With SCAN, we obtain for the (10-10) surface of Al$_6$As$_5$P [P31m] (6.0 Å slab) an E$_{vac}$ − E$_{VBM}$ of 5.75 eV.

With DFT-PBE, we obtain for a sheet of Al2TeSe (remark: doubtful) an E$_{vac}$ − E$_{VBM}$ of 5.51 eV.

As measured, the (110) surface of ZnSe (F-43m) has an ionisation energy of 6.82 eV ((110) face). Calculations on the (110) surface of ZnSe (12.0 Å slab) with BLYP+D3(BJ) yield an E$_{vac}$ − E$_{VBM}$ of 5.53 eV.

Experiment gives SnSe (orthorhombic (GeS-type, Pnma)) an ionisation energy of 4.92 eV ((100) face, XPS secondary cut-off). Calculations on a sheet of α-SnSe [Pnma] (4 layers) with DFT (LDA) yield an E$_{vac}$ − E$_{VBM}$ of 4.61 eV.

Calculations on the (100) surface of Mg$_5$S$_4$Te [I-4m2] (8.3 Å slab) with DFT-HSE06 yield an E$_{vac}$ − E$_{VBM}$ of 5.67 eV.

Calculations on the (11-20) surface of Cd$_2$ZnS$_2$Se [P3m1] (8.3 Å slab) with PBE0@PBE yield an E$_{vac}$ − E$_{VBM}$ of 6.92 eV.

Calculations on a 2D sheet of BiBr$_3$ [C2/m] (2L) with PBEsol+D3(BJ) yield an E$_{vac}$ − E$_{VBM}$ of 7.07 eV.

With PBE+D3(BJ), we obtain for a 2D sheet of Pt$_3$S$_2$Se$_4$ [C2/m] (2L) an E$_{vac}$ − E$_{VBM}$ of 4.99 eV.

Calculations on the (100) surface of Ga4AlP5 [Imm2] (5.8 Å film) with DFT-r2SCAN yield an E$_{vac}$ − E$_{VBM}$ of 5.72 eV.

With DFT-PBE, we obtain for the (110) surface of MgCdS$_2$ [P4/mmm] (15.9 Å slab) an E$_{vac}$ − E$_{VBM}$ of 4.80 eV.

When SiO2 (amorphous) is measured, the ionisation energy is 9.4 eV. Calculations on the (0001) surface of α-quartz SiO2 [P3221] (9.1 Å film) with HSE06@PBE yield an E$_{vac}$ − E$_{VBM}$ of 9.76 eV.

Calculations on the (11-20) surface of ferroelectric LiNbO3 [R3c] (5.2 Å film) with DFT-PBE yield an E$_{vac}$ − E$_{VBM}$ of 6.32 eV.

Experiment gives the (110) surface of GaAs (F-43m) an ionisation energy of 5.47 eV (single crystal, (110) face, cleaved surface, photoelectric yield spectra). With HSE06@PBE, we obtain for the (110) surface of zinc-blende GaAs [F-43m] (4.0 Å film) an E$_{vac}$ − E$_{VBM}$ of 5.59 eV.

Calculations on the (110) surface of GeSiO4 [I41md] (8.6 Å film) with r²SCAN+rVV10 yield an E$_{vac}$ − E$_{VBM}$ of 8.88 eV.

Calculations on the (110) surface of Pb2TeSe [Pmc21] (6.4 Å film) with DFT-PBEsol yield an E$_{vac}$ − E$_{VBM}$ of 4.44 eV.

With revPBE+D3(BJ), we obtain for the (100) surface of InGaAlN$_3$ [P2$_1$] (14.7 Å slab) an E$_{vac}$ − E$_{VBM}$ of 5.24 eV.